ordered Cs₀.₅K₀.₅NaTe (space group P4mm), neutral Na vacancy defect (Vac_Na), 24-atom supercell / DFT-LDA (remark: doubtful: the moment doesn't fit the electron count, so bands are partly filled on this k-mesh) / cell spin magnetic moment: 0.849 μ_B / largest atomic spin magnetic moment: 0.100 μ_B
HgGeS (space group P3m1) / PET-OMat-S (machine-learned potential) / Hill-averaged shear modulus G_H: 5.02 GPa / E_Hill: 12.95 GPa / single-crystal elastic constant C11: 45.45 GPa / single-crystal elastic constant C12: 12.87 GPa / single-crystal elastic constant C13: 2.29 GPa / single-crystal elastic constant C33: 6.57 GPa
ScGe₃ (space group Cmcm), neutral Sc vacancy defect (Vac_Sc), 32-atom supercell / DFT-LDA / electronic DOS in a window of about ±0.4 eV centered on the Fermi energy: 0.408 states/eV per atom
MgCaGe (space group P4/nmm) / DFT (PBEsol) / calculated E_gap (HOMO-LUMO): 0.000 eV
Rb3AuI2 (space group I4/mmm), neutral H interstitial, 30-atom cell / r2SCAN meta-GGA / max. displacement of host atoms: 0.101 angstrom
monoclinic ZrO2 (space group P21/c), In substituting for Zr, 1 in 16 / HSEsol / calculated largest spacing between adjacent energy levels near the Fermi level: 3.384 eV / calculated E_gap (HOMO-LUMO): 1.878 eV / cell spin magnetic moment: 1 μ_B / largest atomic spin magnetic moment: 0.577 μ_B; vs observed: undoped ZrO2 (P21/c): band gap = 5.5 eV
PbSn₃Cu₂ (space group Pn3̄m) / r2SCAN+SOC / volume per atom: 22.8 Å³ per atom
Ta₃Hf₂Si₄ (space group P2₁/c), neutral Si vacancy defect (Vac_Si) (next to 4 Hf, 1 Si and 4 Ta), 36-atom simulation cell, with respect to the elemental phases / DFT (PBEsol) / formation enthalpy: 2.79 eV
CdMg₂Se₂Te (space group Cm), Tl substitutional on Cd (Tl_Cd), site fraction 1/6 / DFT (PBEsol) / calculated largest spacing between adjacent energy levels near the Fermi level: 0.977 eV / calculated E_gap (HOMO-LUMO): 0.000 eV
(110)-oriented Co₄Rh surface (space group I4/mmm), 5.4-Å-thick slab / DFT (PBEsol) / net magnetization: 1.59 Bohr magnetons per atom
LaNiAs2 (space group P4/nmm), (100) surface, 4.0 Å film / DFT (PBEsol) / electronic DOS in a window of about ±0.2 eV centered on the Fermi energy: 0.560 states/eV per atom
(001)-oriented Mo₂Nb₆Hf surface (space group C2/m), 9.3-Å-thick slab / r2SCAN meta-GGA / workfunction: 3.56 eV
VMo₂Se₅Te (space group Cm) / HSE12s / largest atomic spin magnetic moment: 1.621 μ_B
ordered KAuSe₁.₇₅S₀.₂₅ (space group Imm2) / DFT (PBEsol) / volume per atom: 26.7 Å³ per atom
Al₂Pt₂Ba (space group Cmme), Zn substitutional on Al (Zn_Al) (4-fold site), site fraction 1/12 / r2SCAN meta-GGA / electronic DOS in a window of about ±0.4 eV centered on the Fermi energy: 0.510 states/eV per atom
MnGa4 (space group R-3m), V substituting for Ga, 1 in 24 / HSE06 hybrid DFT / electronic DOS in a window of about ±0.4 eV centered on the Fermi energy: 0.218 states/eV per atom / electron spin polarization in an energy window around E_F: -5.65 % / cell spin magnetic moment: 2.631 μ_B / largest atomic spin magnetic moment: 2.649 μ_B
Al₃CuCo₂ (space group P4/mmm), Mn substitutional on Cu (Mn_Cu), site fraction 1/4 / HSE12s / electronic DOS in a window of about ±0.4 eV centered on the Fermi energy: 0.183 states/eV per atom
L21 GaCo₂Ta / DFT (PBEsol) / electronic DOS in a window of about ±0.4 eV centered on the Fermi energy: 0.546 states/eV per atom / electron spin polarization in an energy window around E_F: -7.26 %
Ni₂RhScB (space group P4/mmm), neutral O at an interstitial site (Oᵢ), 30-atom supercell / HSE12 / electronic DOS in a window of about ±0.4 eV centered on the Fermi energy: 0.325 states/eV per atom
Mo2CSi (space group P-6m2), (11-20) surface, 4.4 Å film / r2SCAN meta-GGA / electronic DOS in a window of about ±0.2 eV centered on the Fermi energy: 0.669 states/eV per atom
Bi₂MgF₁₂ (space group P1̄), sheet, 1L / HSE12s / ionization energy: 12.85 eV
(001)-oriented WYN₃ surface (space group C2/c), 11.6-Å-thick slab / HSE06 hybrid DFT / ionization energy: 6.23 eV
(112̄0)-oriented Cu₂Ag₅ surface (space group R3̄m), 5.6-Å-thick slab / PET-OMat-S (machine-learned potential) / specific surface energy: 0.93 J/m^2
Sc₆GeSe₂S₃ (space group C2/m), Hf substitutional on Sc (Hf_Sc) (site 2 of 2), site fraction 1/18 / r2SCAN+rVV10 / electronic DOS in a window of about ±0.4 eV centered on the Fermi energy: 0.436 states/eV per atom